Calculated properties

Formula & Space group & System & measured & Method & Result \\
\hline
orthorhombic Zn$_{2}$AgLiF$_{6}$ & Immm & - & - & HSE06 & calculated least direct gap 3.78 eV \\
MgNiTc$_{2}$O$_{6}$ & R3, no. 146 & - & - & r2SCAN+U & largest atomic moment 1.66 μB; magnetisation 0.22 T; lead of parallel spins over the best other order -119 meV per magnetic atom \\
NaPS2 & Cc & - & - & HSE06 & calculated band gap 2.64 eV \\
double perovskite Ba$_{2}$CaTeO$_{6}$ & - & - & - & HSEsol & volume 14.4 Å³ per atom \\
YRh$_{2}$B & P6$_{2}$22, no. 180 & - & - & r²SCAN & net magnetic moment 0.00 μB per atom \\
MoAlSi & Fdd2, no. 43 & - & - & r²SCAN & formation energy -0.39 eV per atom \\
K$_{3}$Mo$_{2}$Br$_{9}$ & P6$_{3}$/m, no. 176 & - & volume = 30.41 Å³/atom (diffraction) & r2SCAN+rVV10 & volume 30.0 Å³ per atom \\
TaCoGe & Pnma & - & - & r²SCAN & net magnetic moment 0.00 μB per atom \\
MnPdGa & P63/mmc & - & - & GGA-PBE & calculated band gap 0.00 eV \\
magnesium aluminum hydride (MgAl$_{2}$H$_{8}$) & C2, no. 5 & - & MgAl2H8 (P-3m1): density = 1.1 g/cm³ & vdW-DF-cx & density 1.21 g/cm³; energy above competing phases 80 meV/atom \\
NaSrUTe$_{3}$ & C2/m, no. 12 & - & - & GGA-PBE & volume 34.4 Å³ per atom \\
La2Co3Ge5 & Ibam & - & - & GGA-PBE & density 7.67 g/cm³; energy above competing phases 12 meV/atom; cohesive energy 4.80 eV/atom; states at Fermi level 0.63 per eV per atom \\
Cs2CdGeI6 & R3m & - & - & HSE06 & calculated least direct gap 2.04 eV \\
Co3B & Pnma & - & - & PBEsol+DMFT at 600 K with a fixed double counting & magnetic ions' share of the states at the poorer edge of the gap by DMFT, taken as 0 if there is no gap or a wide band sets it 0.0 %; mean lasting moment of the Co atoms by DMFT 0.5 μB \\
Rb$_{3}$Cd$_{2}$F$_{7}$ & I4/mmm, no. 139 & - & - & HSE06 & calculated band gap 5.61 eV \\
MgNb$_{2}$N$_{4}$ & Pm, no. 6 & - & - & r²SCAN & density 5.19 g/cm³; energy above competing phases 120 meV/atom; cohesive energy 5.85 eV/atom \\
Sc$_{3}$B$_{5}$C & P$\bar{6}$2m, no. 189 & compare: elements & - & GGA-PBE & volume in PBE 9.66 Å³ per atom; formation energy in PBE -0.793 eV per atom \\
Sr$_{4}$Ta$_{2}$O$_{9}$ & P321, no. 150 & - & - & HSE06 & calculated least direct gap 5.68 eV \\
BC$_{2}$N & P3m1, no. 156 & - & - & r²SCAN & density 3.48 g/cm³; energy above competing phases 297 meV/atom; cohesive energy 6.95 eV/atom \\
Tl$_{2}$ZnSiSe$_{4}$ & I$\bar{4}$2m, no. 121 & - & - & HSEsol & net magnetic moment 0.00 μB per atom \\
calcium iodate (Ca(IO$_{3}$)$_{2}$) & C2/c, no. 15 & - & Ca(IO3)2 (P21/c): formation enthalpy = -1002.5 kJ/mol (single crystal, 298 K) & r²SCAN & formation energy -1.08 eV per atom \\
RbLiAl$_{2}$Se$_{4}$ & Pma2, no. 28 & - & - & HSEsol & formation energy -1.17 eV per atom \\
NaAu$_{3}$Zn$_{2}$ & P6/mmm, no. 191 & - & - & GGA-PBE & net magnetic moment 0.00 μB per atom \\
GdOsB$_{2}$ & Pnma, no. 62 & - & - & r²SCAN & net magnetic moment 1.72 μB per atom \\